First-principles data

| compound | symmetry | case | method | atomic volume [Å3/atom] | experiment |
|---|---|---|---|---|---|
| beta-HfMo2O8 | C2/c | -3% uniaxial strain along [100] | r2SCAN meta-GGA | 12.9 | - |
| CsO2Sb | C2/c, No. 15 | - | HSE06 hybrid DFT | 24.8 | - |
| In4LaY | F-43m | - | HSE06 hybrid DFT | 26.3 | - |
| AlCGaNY6 | F-43m, No. 216 | - | DFT (PBEsol) | 21.7 | - |
| half-Heusler GePtTi | - | uniaxial strain ∥ [001]: +2% | r2SCAN meta-GGA | 17.6 | - |
| BaSrAlTaO6 | F-43m | - | vdW-DF-C09 | 12.3 | - |
| Nb-Cu-Ag compound Nb3CuAg | I4mm, No. 107 | - | vdW-DF-cx | 16.4 | - |
| LaPtAs (lanthanum platinum arsenide) | I41md, No. 109 | -1.5% biaxial strain parallel to (110) | HSE06 hybrid DFT | 22.2 | - |
| La2PdSi | Amm2 | - | DFT (PBEsol) | 24.8 | - |
| Cu2CdSnTe4 | I-42m | - | r2SCAN+rVV10 | 29.7 | - |
| Pt | Fm-3m | -0.5% biaxial strain in the (110) plane | WC | 15.1 | unstrained Pt (Fm-3m): volume = 15.09 Å³/atom (diffraction) |
| TaNb2Au6Ga3 | Cmmm | - | HSE06 hybrid DFT | 17.0 | - |